Formula	Symmetry	Case	Theory	Cell volume per atom [Å³ per atom]	observed
hcp In	P63/mmc	-	r²SCAN	26.4	In (I4/mmm): volume 25.49 Å³/atom (diffraction)
Ta₂CrIr	P4/mmm, #123	pressure: 8 GPa	HSE06	14.8	-